optB88-vdW gives MnSi (Pm-3m, no. 221) (remark: doubtful: it includes the strain energy of another functional's geometry) a ΔE_f of -0.22 eV/atom. As measured, MnSi (P213) has a formation enthalpy of -58.8 kJ/mol (298 K). PBEsol predicts that Hg4Cr2As3I3 (Pm, no. 6) (AFM, alternating (010) planes) has a near-Fermi-level density of states (DOS, window half-width ≈ 0.4 eV) of 0.334 states/eV per atom, a spin polarization near the Fermi level of 1.49 %, a maximum atom-resolved spin moment of 3.779 Bohr magnetons and an E − E(FM start) of 106.6 meV per Cr atom. MACE-MPA-0 (machine-learned potential) predicts that Cu3Ag3Sn2 (P4mm) (-1.5% biaxial strain in the (001) plane) has an E(ε) − E(0) of 1.232 meV/atom and a mean biaxial stress (tension positive) of -0.733 GPa. PBE gives TaWMo2N2 (P21/m, no. 11) (uniaxial strain ε = +3% along [100]) a near-Fermi-level density of states (DOS, window half-width ≈ 0.4 eV) of 0.334 states/eV per atom. PBEsol gives MnZrO3 (R3c, no. 161) (remark: not the ground state) a net spin moment of 1.00 μ_B/atom. SevenNet-0 (machine-learned potential) gives ScAl2N3 (Cm, no. 8) (+2.4% strain along [100], no Poisson relaxation) an E(ε) − E(0) of 5.452 meV/atom and a uniaxial stress (tension positive) of 6.088 GPa. BLYP+D3(BJ) gives β-quartz SiO2 a volume of 13.9 Å³/atom. In the lab, it shows a volume of 13.23 Å³/atom (diffraction). PBEsol gives ScTaB2 (Pmn21, no. 31) (+1.5% strain along [010], no Poisson relaxation) a near-Fermi-level density of states (DOS, window half-width ≈ 0.2 eV) of 0.517 states/eV per atom, an E(ε) − E(0) of 3.058 meV/atom and a uniaxial stress (tension positive) of 5.577 GPa.